DFT results

- cesium gold oxide CsAuO2 (Cmcm, no. 63): r2SCAN+rVV10 cell volume per atom 23.6 A^3/atom
- GdInF6 (R-3): r2SCAN cell volume per atom 18.9 A^3/atom
- titanium vanadium aluminum nitride TiVAlN (P-3m1, no. 164): r2SCAN cell volume per atom 12.3 A^3/atom
- Li2ReO4 (I41md): r2SCAN cell volume per atom 9.4 A^3/atom
- Li2MgCr2O5 (C2): r2SCAN+U cell volume per atom 8.7 A^3/atom
- cesium thallium chloride CsTlCl2 (Fm-3m, no. 225): r2SCAN+rVV10 cell volume per atom 30.7 A^3/atom
- H3 I1 O2 (P-1, no. 2): r2SCAN+D4 cell volume per atom 13.7 A^3/atom
- manganese iron fluoride MnFe4F15 (C2, no. 5): r2SCAN+U cell volume per atom 12.7 A^3/atom
- lithium vanadium arsenide Li9VAs4 (Cmm2, no. 35): PBE cell volume per atom 16.1 A^3/atom
- sodium thallium bromide Na4TlBr5 (I4/m, no. 87): r2SCAN+rVV10 cell volume per atom 28.2 A^3/atom
- CoF4 (P3): r2SCAN+U cell volume per atom 16.1 A^3/atom
- B2 O4 Zn1 (I-4, no. 82): r2SCAN cell volume per atom 8.3 A^3/atom
- rhenium cobalt nitride Re7CoN2 (Pmm2, no. 25): r2SCAN cell volume per atom 12.4 A^3/atom
- La-Hg compound LaHg (Cmcm, no. 63): r2SCAN cell volume per atom 30.5 A^3/atom; vs lab value: LaHg (Pm-3m): volume 28.85 Å³/atom (diffraction)
- Ge1 K1 O5 Ta1 (Pna21, no. 33): HSEsol cell volume per atom 15.2 A^3/atom; vs lab value: volume 15.31 Å³/atom (diffraction)
- Ba2 Mn1 O6 Si1 (P21, no. 4): r2SCAN+U cell volume per atom 14.7 A^3/atom
- Ti-Ni-Cd compound Ti4NiCd (P4/mmm, no. 123): r2SCAN cell volume per atom 16.4 A^3/atom
- barium cadmium gold oxide Ba2CdAu2O6 (P2/m, no. 10), spin-unpolarized: r2SCAN+rVV10 cell volume per atom 17.8 A^3/atom
- cesium sodium yttrium chloride Cs2NaYCl6 (Fm-3m, no. 225): HSE06 cell volume per atom 31.9 A^3/atom; vs lab value: volume 30.97 Å³/atom (diffraction)
- La-Mg compound LaMg (Fd-3m, no. 227): r2SCAN cell volume per atom 30.2 A^3/atom; vs lab value: LaMg (Pm-3m): volume 31.17 Å³/atom (diffraction)
- K3CuF6 (P21/c): r2SCAN cell volume per atom 16.0 A^3/atom
- FeCoIrAl (P4/nmm): r2SCAN cell volume per atom 12.6 A^3/atom
- ordered Ba0.8Ca0.2S (R-3m, no. 166): r2SCAN+rVV10 cell volume per atom 30.6 A^3/atom
- tetragonal CoSe: r2SCAN cell volume per atom 19.3 A^3/atom; vs lab value: CoSe (P63/mmc): volume 15.12 Å³/atom (diffraction)